First-principles data

rSCAN predicts that Bi2Sb4O8BrCl (I4/mmm, No. 139) has a cell volume per atom of 16.6 Å^3/atom.
MACE-MPA-0 (machine-learned potential) gives Co2Pd2Ni3 (Cm, No. 8) a B_0 of 191 GPa.
r²SCAN+D3(BJ) gives In5Ga3Te4Se4 (P3m1, No. 156) (pressure: 2 GPa) a cell volume per atom of 28.8 Å^3/atom.
PET-OMAD-S (machine-learned potential) gives Ag2ClI (P3m1, No. 156) an E_f of -0.34 eV per atom.
TASK gives delafossite ScCuO2 (R-3m, No. 166) an electron effective mass m* of 0.73 m₀.
DFT-PBEsol predicts that ScRuAl5 (P4/mmm, No. 123) has a near-Fermi-level density of states (DOS, window half-width ≈ 0.2 eV) of 0.371 states/eV per atom, a Voigt–Reuss–Hill shear modulus of 67.84 GPa, a VRH-averaged elastic modulus E of 168.0 GPa, a C11 of 206.8 GPa, a C12 of 37.89 GPa and a C13 of 72.29 GPa.
TASK gives Zn3PrBi2 (P-3m1, No. 164) a near-Fermi-level density of states (DOS, window half-width ≈ 0.2 eV) of 0.866 states/eV per atom, a spin polarisation in the vicinity of the Fermi level of 72.11 % and a maximum atom-resolved spin moment of 2.146 μB.
DFT-HSE06 gives LiSe (Cmce, No. 64) (remark: doubtful) a harmonic average of the effective mass of holes over crystal directions of 0.571 m₀.
PET-OMat-S (machine-learned potential) predicts that VRu3 (I4/mmm, No. 139) has a cell volume per atom of 13.7 Å^3/atom.
DFT-r2SCAN gives In3Al2Ga2N2As5 (Cm, No. 8) an E_f of -0.39 eV per atom.
mBEEF gives pyrite-type SiN2 (uniaxial [001] strain of +2.4%) a calculated band gap of 5.69 eV.
DFT-HSE06 predicts that CdZnSSe (R3m, No. 160) has a calculated minimum direct band gap of 1.812 eV. As measured, Cd0.5Zn0.5S0.5Se0.5 (wurtzite, P63mc) has a band gap of 2.45 eV (film, 300 K, optical transmission).
DFT-PBEsol gives Ba2Ag4InGe3 (P-4m2, No. 115) a cell volume per atom of 23.0 Å^3/atom.
DFT-PBEsol predicts that MoRuSi (P-6m2, No. 187) has an E_f of -0.39 eV per atom.
DFT-r2SCAN gives Ni6Pd2Sn3Sb (Pmm2, No. 25) an a-axis lattice constant of 4.332 angstrom, a lattice parameter b of 5.074 angstrom, a c lattice constant of 8.770 angstrom, a density ρ of 8.983 g cm⁻³, an average nearest-neighbor distance of 2.552 angstrom and a shortest bond length from Sb to its first coordination sphere of 2.615 angstrom.
BEEF-vdW gives C2As2F12N2Te4 (P2_1/c, No. 14) (pressure: 8 GPa) an electron effective mass m* of 0.70 m₀.
LDA (VWN) gives GdPd2Si2 (I4/mmm, No. 139) a near-Fermi-level density of states (DOS, window half-width ≈ 0.2 eV) of 0.580 states/eV per atom, a spin polarisation in the vicinity of the Fermi level of -15.07 % and a maximum atom-resolved spin moment of 6.939 μB.
DFT (LDA) predicts that TaNbO5 (P4/nmm, No. 129) has a calculated minimum direct band gap of 2.590 eV.
HSE12s gives Ti5Ta (P-62m, No. 189) (uniaxial [0001] strain of +1.2%) a cell volume per atom of 17.5 Å^3/atom.
DFT-HSE06 gives Ag3BiSe4 (I-42m) (+2.4% biaxial strain in the (001) plane, other dimensions held) a calculated band gap of 0.00 eV.
GFN1-xTB (tight binding) gives B3N2As (Fmm2, No. 42) (remark: without LO-TO splitting) a highest optical phonon frequency at Γ of 1270 cm⁻¹.
DFT-HSE06 gives Mg2RhAl (P6_3/mmc, No. 194) a lowest Γ-point phonon frequency excluding acoustic modes (imaginary reported as negative) of 93.51 cm⁻¹.
DFT-r2SCAN gives Mo4IrRhNi2 (P4/mmm) a density ρ of 11.97 g cm⁻³, an average nearest-neighbor distance of 2.650 angstrom, an a-axis lattice constant of 3.748 angstrom, a c lattice constant of 7.866 angstrom and an average of the 12 shortest interatomic distances from the Ni site of 2.694 angstrom.
LAK gives Ti4CrMoNi2 (P4/mmm, No. 123) (remark: doubtful: it includes the strain energy of another functional's geometry) an E_f of -0.09 eV per atom.
RPA@r²SCAN gives NiGe (P2_13, No. 198) an E_f of -0.08 eV per atom.
DFT-HSE06 gives HfZrSnO6 (I4mm, No. 107) a calculated band gap of 2.97 eV.
DFT-r2SCAN gives NdCuIn3 (I4mm, No. 107) a net magnetic moment μ of 0.69 μB/atom.
DFT-HSE06 gives Na5CuO2Te (P4/mmm, No. 123) (shear strain of +2.4% between the [100] and [001] directions) an electron effective mass m* of 0.53 m₀.
HSE12 predicts that MnW3Co8 (P-4m2, No. 115) (same cell size and shape as NbW3Co8) has a calculated band gap of 0.00 eV.
DFT-r2SCAN predicts that Ge3Si2C (P3m1) (at 6 GPa) has an a-axis lattice constant of 3.616 angstrom, a c lattice constant of 18.22 angstrom, a density ρ of 4.604 g cm⁻³, an average nearest-neighbor distance of 2.154 angstrom, a shortest bond length from Si to its first coordination sphere of 1.898 angstrom and a largest Si–ligand distance in the first coordination shell of 2.369 angstrom.
DFT-PBEsol gives Fe5Al3 (Cmmm, No. 65) (uniaxial [001] strain of +0.75%) a largest Fe–ligand distance in the first coordination shell of 2.917 angstrom and an average strain perpendicular to the loading direction of -0.178 %.
DFT-r2SCAN gives VRh2 (I4/mmm) (on the lattice of CrRh2) an average nearest-neighbor distance of 2.568 angstrom and an average of the 12 shortest interatomic distances from the V site of 2.601 angstrom.